{"compound": "La4CoRh", "space_group": "No. 12", "method": "r²SCAN", "average volume per atom [Å³ per atom]": 31}
{"compound": "C6H5Cl3KNO5Ru", "space_group": "No. 2", "method": "r²SCAN+rVV10", "average volume per atom [Å³ per atom]": 14, "experiment": "volume = 14.51 Å³/atom (200 K, diffraction)"}
{"compound": "La2IrIn", "space_group": "P4/mmm", "method": "r²SCAN", "closest La–Ir contact distance [Å]": 3.08, "closest La–In contact distance [Å]": 3.55}
{"compound": "SrAgCl4", "space_group": "No. 59", "method": "r²SCAN+rVV10", "closest Ag–Cl contact distance [Å]": 2.39, "closest Sr–Cl contact distance [Å]": 2.97}